DFT results

Q: What does LDA give for CaSn₂ZnO₄ (calcium tin zinc oxide) (P4mm) (remark: doubtful: it includes the strain energy of another functional's geometry)?
A: The formation energy is -1.93 eV per atom.

Q: What does PBEsol give for cadmium(II) sulfide (Cmcm) (in the MnS lattice)?
A: The shear modulus (Hill average) is 20.74 GPa, the Young's modulus (Hill average) is 58.04 GPa, the Poisson's ratio (Hill average) is 0.400, the longitudinal speed of sound in a polycrystal is 4.467 km/s, the transverse speed of sound in a polycrystal is 1.827 km/s and the elastic Debye temperature is 229.5 K.
In experiments on unstrained CdS (P63mc), the Young's modulus is 42 GPa and the Poisson's ratio is 0.364 (isotropic average of measured elastic constants). In experiments on unstrained CdS (hexagonal, P63mc), the shear modulus is 15 GPa (293 K, polycrystal average from single-crystal data). In experiments on unstrained CdS (hexagonal, class 6mm, P63mc), the transverse speed of sound is 1800 m/s (piezoelectrically stiffened shear mode v4D). In experiments on unstrained CdS (wurtzite, P63mc), the longitudinal speed of sound is 4.24 km/s and the Debye temperature is 219.32 K (from elastic constants).

Q: What does GLLB-SC give for Sc₂InGaO₆ (scandium indium gallium oxide) (R3) (-0.75% (0001) biaxial strain)?
A: The calculated smallest direct gap is 6.603 eV.

Task: estimate the MACE-MPA-0 (machine-learned potential) result for HfZrNb2O8 (Pm).
Answer: volume 11.4 Å³ per atom

Q: What does PBE give for RuFe intermetallic (Pm3̄m)?
A: The volume is 12.9 Å³ per atom.

Q: What does SevenNet-0 (machine-learned potential) give for W₂CO (P6̄m2) (remark: without LO-TO splitting)?
A: The highest zone-center phonon frequency is 728 cm⁻¹.

Q: What does HSE06@PBE give for GaAl₂N₃ (gallium aluminum nitride) (P3m1) (+2% (112̄0) biaxial strain)?
A: The calculated band gap is 3.92 eV.
Experimentally, GaAl2N3 (alloy, P63mc) has a band gap of 4.87 eV (film, optical transmittance and reflectance).

Task: estimate the SevenNet-l3i5 (machine-learned potential) result for Li₂TaNbSe₆ (lithium tantalum niobium selenide) (R3).
Answer: volume 22.6 Å³ per atom

Task: estimate the PBE result for TlCuO (thallium copper oxide) (Cmcm) (remark: doubtful: it relaxed to a cell whose proportions differ from the given one's by over 8%).
Answer: hole mass (harmonic mean over directions) 1.151 m_e

Task: estimate the PBEsol result for GeScInSe4 (I-4m2) (-2% uniaxial strain along [001]).
Answer: density of states within about 0.2 eV of the Fermi level 0.198 states/eV per atom, energy relative to the unstrained cell 3.469 meV/atom and uniaxial stress, positive in tension -2.329 GPa

Q: What does Stillinger-Weber (force field) give for ordered Cd₀.₅Hg₀.₅Te (P3m1) (uniaxial [112̄0] strain of -3%)?
A: The energy relative to the unstrained cell is 4.638 meV/atom and the uniaxial stress, positive in tension is -1.500 GPa.

Task: estimate the MACE-MPA-0 (machine-learned potential) result for BaPb₂Sn₃O₉ (barium lead tin oxide) (P4/mmm) (+3% (001) biaxial strain).
Answer: energy relative to the unstrained cell 19.88 meV/atom and mean in-plane stress, positive in tension 7.022 GPa

Q: What does HSE06 give for HfSSe (P3m1) (sheared by +3.6% between the [112̄0] and [11̄00] axes)?
A: The calculated smallest direct gap is 1.494 eV.

Q: What does PBEsol give for tantalum(V) oxide (Pmmn) (+2.25% (001) biaxial strain)?
A: The longest distance from Ta to its first shell of neighbours is 2.245 Å and the strain normal to the (001) plane is -0.274 %.

Task: estimate the LDA result for CaSnO₂ (calcium tin oxide) (P4mm).
Answer: hole mass (harmonic mean over directions) 1.046 m_e

Task: estimate the r²SCAN result for 2H-germanium (+0.75% (0001) biaxial strain).
Answer: volume 23.2 Å³ per atom
In experiments on unstrained Ge (Fd-3m), the volume is 22.63 Å³/atom (298 K, diffraction).

Task: estimate the MACE-MPA-0 (machine-learned potential) result for TaNb2VC3 (R3m).
Answer: formation energy -0.55 eV per atom

Task: estimate the MACE-MPA-0+D3(BJ) (machine-learned potential) result for 8H-carborundum (uniaxial [112̄0] strain of +1.5%).
Answer: volume 10.4 Å³ per atom
In the lab, unstrained SiC (8-layer polytype, P63mc) shows a volume of 10.34 Å³/atom (diffraction).

Q: What does PET-OMat-S (machine-learned potential) give for MnFe2 (Fmmm)?
A: The formation energy is 0.05 eV per atom.

Task: estimate the optB86b-vdW result for Pd4SiGe (P-6m2).
Answer: calculated band gap 0.00 eV

Task: estimate the PET-OMat-S (machine-learned potential) result for Li₂CdZnP₂ (lithium cadmium zinc phosphide) (R3m) (uniaxial [11̄00] strain of -3%).
Answer: volume 17.2 Å³ per atom

Q: What does LDA give for GeSiO4 (C2)?
A: The volume is 14.9 Å³ per atom.

Task: estimate the PET-MAD-S 1.6 (machine-learned potential) result for Ta4Ge3C (P-43m).
Answer: formation energy 0.64 eV per atom

Q: What does Stillinger-Weber (force field) give for Cd₃SSeTe (P3m1)?
A: The volume is 28.6 Å³ per atom.